Simulation summary

hexagonal NaGeN (P6₃mc) / HSE06 / computed direct gap Eg,dir 2.774 eV
tetragonal MgO (P4₂/mnm), neutral magnesium self-interstitial, supercell of 32 atoms / LDA / maximum displacement of a host atom from its unrelaxed position 0.558 Å
trigonal Si₃GeSn₂ (P3m1) / SevenNet-0 (machine-learned potential) / ΔEf 0.13 eV per atom
rhombohedral SbScSe₂Te (R3m) / PBE+D3(BJ) / a 3.985 Å / lattice parameter c 28.61 Å
hexagonal CoTiGe (P-62m) / AM05 / volume 13.3 Å^3/atom
rhombohedral Zn₄HgS₅ (R3m), (11-20) surface, slab thickness = 3.8 Å / PBEsol+D3(BJ) / E_vac − E_VBM 6.10 eV
rock-salt KCl, (001) surface, slab thickness = 18.7 Å / LDA / E_vac − E_VBM 6.43 eV [experiment: KCl (Fm-3m): ionisation energy = 8.6 eV (slow-electron absorption)]
CaZn2As2 (P-3m1), Sb substituting for Zn, 1 in 12 / PBE+D3 (remark: doubtful: it includes the strain energy of another functional's geometry) / substitution energy E_sub 2.66 eV